Calculated properties

Formula  Space group  System  experiment  Theory  Remark  Result
NbTaC2 (11-20) surface  No. 166  7.9 Å film  -  r²SCAN+SOC  -  WF 3.85 eV
Ag2Li  No. 164  -  -  rSCAN  doubtful: it includes the strain energy of another functional's geometry  heat of formation -0.09 eV per atom
Zn2SnGeN4  Pc  -  -  PBE+D3  -  CBM effective mass 0.12 m0
Cs4PBr (11-20) surface  No. 166  15.6 Å film  -  DFT (PBE)  -  mean nearest-neighbour (NN) spacing 3.488 Å; extent of the slab's atomic coordinates along the surface normal 13.02 Å; minimum interatomic distance 3.268 Å
CuPt2Co (110) surface  No. 47  8.6 Å film  -  r2SCAN meta-GGA  doubtful  spin polarization near E_F -37.59 %
CoNi3Si8  Cmmm  neutral Ni vacancy (site 1 of 2), 24-atom cell, from the pure elements  -  DFT-LDA  doubtful: it includes the strain energy of another functional's geometry  formation energy 2.90 eV
BiSbS3  -  two-dimensional (2D) nanosheet  -  PBE+D3  -  calculated largest energy gap near the Fermi level 0.861 eV; calculated electronic gap between occupied and empty levels 0.861 eV
w-boron nitride (11-20) surface  No. 186  7.7 Å film  -  HSE06@PBE  -  valence band maximum below the vacuum level 7.52 eV
GePtS2Se2  -  sheet  -  DFT (PBE)  -  E_vac − E_CBM 4.59 eV
Au3PtSr4As4  No. 194  -  -  MACE-MPA-0 (machine-learned potential)  -  c44 27.27 GPa; highest zone-center phonon frequency of the computed cell 189.7 cm^-1; formation energy referenced to the P63/mmc phases of SrPtAs and SrAuAs -1.165 meV atom⁻¹
WSiC2  No. 156  neutral silicon-on-tungsten antisite defect (Si_W) (site 1 of 2), 32-atom cell  -  rSCAN  -  D(E) averaged from about 0.4 eV below to about 0.4 eV above E_F 0.286 states/eV per atom
R8 silicon  -  -  Si (Fd-3m): volume = 20.02 Å³/atom (298 K, diffraction)  DFT-LDA  -  volume 17.4 A^3/atom
ZrHf2S3Se3  No. 156  chlorine atom occupying a sulfur lattice site (Cl_S) (site 3 of 3), 1 in 12  -  PBE+D3(BJ)  -  calculated electronic gap between occupied and empty levels 0.000 eV
PdCs2I6 (100) surface  No. 139  17.7 Å film  -  DFT (PBEsol)  -  surface energy σ 0.13 J m-2
GaInN2  -  (010)-oriented film, about 12 Å thick (on the ordered crystal's own axes), with Y for the outermost In  -  HSE06@PBE  -  valence band maximum below the vacuum level 3.78 eV
SnAg2BaSe4 (010) surface  No. 23  3.9 Å film  -  PET-MAD-S 1.6 (machine-learned potential)  -  surface energy σ 0.27 J m-2